DFT results

| Crystal | Symmetry | System | Functional | Remark | Result | expt. |
|---|---|---|---|---|---|---|
| BaIrNiSi₂(100) | I-4m2, No. 119 | 6.0 Å thick layer | DFT-PBEsol | - | surface energy 1.27 J/m2 | - |
| Pb₅SnS₆(010) | C2/m, No. 12 | 12.5 Å thick layer | DFT (r2SCAN) | - | ionization energy 4.28 eV | - |
| TiNiAl₂ | P3m1, No. 156 | Pt replacing Ni, 1 out of 9 | hybrid DFT (HSE06) | - | substitution energy -1.38 eV | - |
| ordered Mg₀.₁₂₅Cd₀.₈₇₅Te | I-42m, No. 121 | Al replacing Cd (site 3 of 3), 1 out of 14 | DFT (r2SCAN) | - | lattice constant a 6.553 Å; lattice constant c 26.18 Å; mean distance from the doped site to its 4 nearest neighbours 2.712 Å; change in volume per atom 0.174 % | - |
| RuRhAl₂(110) | Fm-3m, No. 225 | 4.2 Å thick layer | DFT-PBEsol | - | surface energy 2.60 J/m2 | - |
| In4GeS3 | I4/mmm | (100) surface, 11.2 Å film | DFT (r2SCAN) | - | mean distance to the nearest neighbour 2.744 Å; distance between the film's outermost nuclei 8.780 Å; shortest distance between two atoms 2.729 Å | - |
| VRh | P4/mmm | Ag substituting for V, 1 in 16 | hybrid DFT (HSE06) | - | density of states within about 0.4 eV of the Fermi level 0.756 states/eV per atom | - |
| Cu₂CdIn₂Se₅(010) | Cm, No. 8 | 6.2 Å thick layer | DFT (r2SCAN) | - | electron affinity 4.58 eV | - |
| ordered In₀.₅Ga₀.₅P | R-3m, No. 166 | neutral In vacancy, supercell of 32 atoms | r2SCAN+D3(BJ) | doubtful: the moment doesn't fit the electron count, so bands are partly filled on this k-mesh | computed gap between filled and empty levels 0.000 eV | - |
| InPd₄Sb₃ | Imm2, No. 44 | - | MS-B86bl | doubtful: it includes the strain energy of another functional's geometry | energy of formation -0.52 eV/atom | - |
| tetragonal Cr₂B | - | Mn replacing Cr, 1 out of 16 | PET-OMat-S (machine-learned potential) | - | substitution energy -0.09 eV | - |
| RbSnTe2S | P-1 | - | PET-MAD-S 1.6 (machine-learned potential) | - | volume 37.3 Å³/atom | - |
| MgHf₂Ni₂ | P4/mbm, No. 127 | - | DFT-PBEsol | - | volume 16.4 Å³/atom | - |
| Hf₂IrAl₃(10-10) | P6₃/mmc, No. 194 | 9.0 Å thick layer | DFT (r2SCAN) | - | work function 3.85 eV | - |
| ordered HfS₀.₅Se₁.₅ | P2/m, No. 10 | Br replacing S, 1 out of 4 | TASK | - | computed widest gap near the Fermi level 1.483 eV; computed gap between filled and empty levels 0.000 eV | undoped HfS0.5Se1.5 (alloy, P-3m1): band gap = 1.35 eV (300 K, optical absorption edge) |
| TiW₃(0001) | R-3m, No. 166 | 4.6 Å thick layer | PET-MAD-S 1.6 (machine-learned potential) | - | surface energy 3.67 J/m2 | - |
| CrFeSb₄(110) | P2/m, No. 10 | 8.3 Å thick layer | DFT (r2SCAN) | - | mean distance to the nearest neighbour 2.610 Å; distance between the film's outermost nuclei 7.059 Å; shortest distance between two atoms 2.567 Å | - |
| TaMo₃Ge₄Si₄ | Pm, No. 6 | Ga replacing Si (next to 3 Ge, 3 Mo, 2 Si and 1 Ta), dopant: Ga, 25% | hybrid DFT (HSE06) | - | density of states within about 0.4 eV of the Fermi level 0.283 states/eV per atom | - |
| Sc3InN2 | P63/mmc | C substituting for N, 1 in 12 | r2SCAN+SOC | - | substitution energy 2.53 eV | - |
| LiCl₂(100) | P-1, No. 2 | 17.5 Å thick layer | DFT-PBEsol | - | electron affinity 4.33 eV | - |
| Mg25Sn2Te27 | Imm2 | middle pair | MS0 | doubtful: it includes the strain energy of another functional's geometry | interaction energy of the pair (negative for attraction) -0.051 eV | - |
| Fe₈Co | I4/mmm, No. 139 | - | PBEsol+DMFT | - | largest lasting moment of a d shell in the paramagnet 2.021 μB; largest instantaneous moment of a d shell 2.477 μB | - |
| Rh₃Ni(111) | Pm-3m, No. 221 | 10.7 Å thick layer | PBEsol+DMFT | - | largest lasting moment of a d shell in the paramagnet 0.434 μB; largest instantaneous moment of a d shell 1.315 μB; mass enhancement of the quasiparticles 1.575 | - |
| Cs₂GeCl₅I | I4mm, No. 107 | - | DFT (r2SCAN) | - | hole mass (harmonic mean over directions) 1.150 m_e; shear modulus (Hill average) 6.48 GPa; Young's modulus (Hill average) 16.41 GPa; elastic constant C11 22.29 GPa; elastic constant C12 6.49 GPa; elastic constant C13 8.68 GPa | - |